{"compound": "tetragonal Sr2CaWO6", "method": "r2SCAN+rVV10", "energy of formation [eV per atom]": -3.10}
{"compound": "Li3Ni4CoO8", "space_group": "C2/m", "method": "r²SCAN", "volume [Å³ per atom]": 8.4}
{"compound": "HgSnS", "space_group": "P21/m", "method": "r2SCAN+rVV10", "density [g/cm³]": 7.08, "energy above competing phases [meV/atom]": 91, "cohesive energy [eV/atom]": 2.66, "states at Fermi level [per eV per atom]": 0.03}
{"compound": "Ta3AlC2", "space_group": "P63/mmc", "method": "r²SCAN", "energy of formation [eV per atom]": -0.65}
{"compound": "Cd2Zn2TeSe3", "space_group": "C2", "method": "r²SCAN", "binding energy of a hydrogen-like donor [meV]": 14.2, "orbital radius of a hydrogen-like donor [Å]": 49.0, "static permittivity that screens a point charge": 10.3}
{"compound": "Cu2In2Te3S", "space_group": "C2", "method": "r2SCAN+rVV10", "energy of formation [eV per atom]": -0.39}
{"compound": "tetragonal Br2 O5 Sc2 Sr3", "space_group": "I4/mmm", "method": "r²SCAN", "bulk modulus [GPa]": 50}
{"compound": "TbCo2Ge2", "space_group": "I4/mmm", "observed": "volume 15.99 Å³/atom (diffraction)", "method": "r²SCAN", "volume [Å³ per atom]": 15.8}
{"compound": "triclinic diarsenic trisulfide (As2S3)", "space_group": "P-1", "system": "(001) facet", "method": "r2SCAN+rVV10", "semilocal electron affinity [eV]": 3.64, "semilocal ionisation energy [eV]": 5.54}
{"compound": "orthorhombic As3 K1 Sn3", "space_group": "Pnma", "method": "r2SCAN+rVV10", "elongation of the equilibrium shape": 1.17, "flatness of the equilibrium shape": 1.65, "share of the equilibrium shape on its main form of face [%]": 30, "mean surface energy of the equilibrium shape [J/m²]": 0.514, "formation energy of a 5 nm particle [eV per atom]": -0.196, "sphericity of the equilibrium shape": 0.89}
{"compound": "orthorhombic Li2 O6 Te1 Ti1", "space_group": "Pnn2", "method": "r²SCAN", "energy of formation [eV per atom]": -2.21}
{"compound": "triclinic F4 Ni1 Sn1", "space_group": "P-1", "method": "r2SCAN+U", "elongation of the equilibrium shape": 1.33, "flatness of the equilibrium shape": 2, "share of the equilibrium shape on its main form of face [%]": 50, "mean surface energy of the equilibrium shape [J/m²]": 0.29, "formation energy of a 5 nm particle [eV per atom]": -2.306, "sphericity of the equilibrium shape": 0.79}